Simulation summary

trigonal AlWCN in No. 156; PET-OMat-S (machine-learned potential); V/N 11.9 Å3/atom
wurtzite boron nitride, substitutional P impurity at the N site, 1 in 18; r²SCAN (remark: doubtful: it includes the strain energy of another functional's geometry); substitution energy 6.77 eV
rhombohedral Zr5CN4 in No. 166, neutral Zr vacancy (site 3 of 3), 30-atom cell, from the pure elements; MACE-MPA-0 (machine-learned potential); defect formation energy 5.04 eV
spinel Fe2MnO4 in No. 227; GGA-PBEsol (remark: not the ground state; doubtful); V/N 9.6 Å3/atom; vs experiment: volume 10.96 Å³/atom (diffraction)
α-quartz silicon(IV) oxide in No. 154, substitutional N impurity at the O site, 1 in 18; r²SCAN; cell parameter a 4.922 Å; cell parameter along the c axis 5.427 Å; average distance from the dopant site to its 2 nearest neighbors 1.707 Å; lattice volume change on a per-atom basis 0.834 %
rhombohedral GaTaC2 in No. 160, (11-20) surface, 8.6 Å film; GGA-PBEsol; calculated Eg^dir 0.702 eV
24R-carborundum, substitutional In impurity at the Si site (site 7 of 8), 4.17% In; RPBE (remark: doubtful); calculated largest energy gap near the Fermi level 1.598 eV; vs experiment: undoped SiC (24R, R3m): band gap 2.73 eV (8 K, exciton energy gap)
rhombohedral LiAgCl2 in No. 160, (11-20) surface, 4.0 Å film; HSE; ionization potential (IP) 7.30 eV
monoclinic ordered W0.25Mo0.75S0.25Se1.75 in No. 8, sheet, 2 layers; optB86b-vdW (remark: doubtful); ionization potential (IP) 5.38 eV
orthorhombic WCr2Si6 in No. 21, (001) surface, 6.4 Å film; r²SCAN (remark: doubtful); work function 4.29 eV
monoclinic ordered Hf0.5Zr0.5N in No. 12; GGA-PBE; ΔEf -1.76 eV atom⁻¹
In2AlGaMg2O8 in Pm; SevenNet-0 (machine-learned potential); B0 147 GPa
monoclinic CsAg2Cl2Br in No. 11; GGA-PBEsol; average high-frequency dielectric constant 3.528; directionally averaged long-wavelength refractive index 1.878
monoclinic Sc3AlGa2N6 in No. 12; GGA-PBE; B0 207 GPa
trigonal GeSi11 in No. 156, neutral interstitial H, 48-atom cell; HSE (remark: doubtful: a missing or small moment may come from starting with too little spin, or none); calculated largest energy gap near the Fermi level 0.521 eV; calculated HOMO-LUMO gap 0.000 eV; net spin magnetization integrated over the cell 0.000 Bohr magnetons; max. atomic spin moment ms 0.000 Bohr magnetons
orthorhombic Ti4CN in No. 65, (100) surface, 3.5 Å film; GGA-PBE; work function 3.78 eV
orthorhombic W2CrMoO12 in No. 44; GGA-PBEsol (remark: doubtful: the cell and its end members may not have kept one structure); formation energy referenced to the Imma phases of WMoO6 and WCrO6 4.641 meV/atom
Cd2Hg3SeTe4 in Imm2; GGA-PBE; Voigt–Reuss–Hill shear modulus 12.75 GPa; E_VRH 34.16 GPa; ν_VRH 0.339; longitudinal wave velocity of the polycrystalline aggregate 2.827 km/s; polycrystalline shear wave velocity 1.394 km/s; Debye temperature ΘD from the average sound velocity 141.3 K
cubic cadmium(II) selenide in No. 216, (110) surface, 4.4 Å film; MS2 (remark: doubtful: it includes the strain energy of another functional's geometry); surface energy σ 0.28 J/m2
orthorhombic ordered AlP0.8As0.2 in No. 44; PET-OMAD-S (machine-learned potential); Debye temperature ΘD from the average sound velocity 473.7 K
trigonal Zn3SSeTe in No. 156, neutral interstitial Te, 36-atom cell; GGA-PBE; largest host-atom relaxation distance 1.629 Å
diamond-cubic Ge in Fd-3m, (111) surface, 16.4 Å film, hydrogen-capped; PBE+rVV10L; ionization potential (IP) 4.40 eV
trigonal NiCo2SiGe in No. 156, (11-20) surface, 3.8 Å film; GGA-PBEsol; work function 4.77 eV
tetragonal Cu2CdO4 in No. 141, neutral Cd vacancy, 28-atom cell; LDA; mean radial displacement of the defect's first coordination shell (positive outward) 0.084 Å; largest host-atom relaxation distance 0.105 Å